Computed values

Au-Zn compound Au3Zn in P63/mmc; AM05; volume per atom 16.1 A^3/atom [experiment: Au3Zn (Cmce): volume 16.26 Å³/atom (diffraction)]
CoPtNi2GeSi in P4mm; r2SCAN; volume per atom 12.3 A^3/atom
rock-salt GaN in Fm-3m; PET-OMAD-S+D3(BJ) (machine-learned potential); volume per atom 9.2 A^3/atom [experiment: GaN (P63mc): volume 11.52 Å³/atom (diffraction)]
Ga4In2N2SbAs3 in P1; PBEsol; volume per atom 20.6 A^3/atom
Co2Ga3 in P-3m1; PBEsol; volume per atom 13.3 A^3/atom
gold calcium bismuth antimonide Au4Ca4BiSb3 in P-43m; PBEsol; volume per atom 25.5 A^3/atom
Sr-Ni-Cd compound SrNi2Cd in R-3m; r2SCAN+rVV10; volume per atom 21.0 A^3/atom
molybdenum nitride Mo3N in P-6m2; r2SCAN; volume per atom 13.1 A^3/atom
SiGe in P-3m1; r2SCAN; volume per atom 21.3 A^3/atom
cesium thallium tin fluoride CsTlSnF6 in P312; vdW-DF3-opt2; volume per atom 22.6 A^3/atom
SrPb4Se5 in Immm; HSE06; volume per atom 29.7 A^3/atom
Rb2PoBr6 in I4/m; r2SCAN0+SOC; volume per atom 36.6 A^3/atom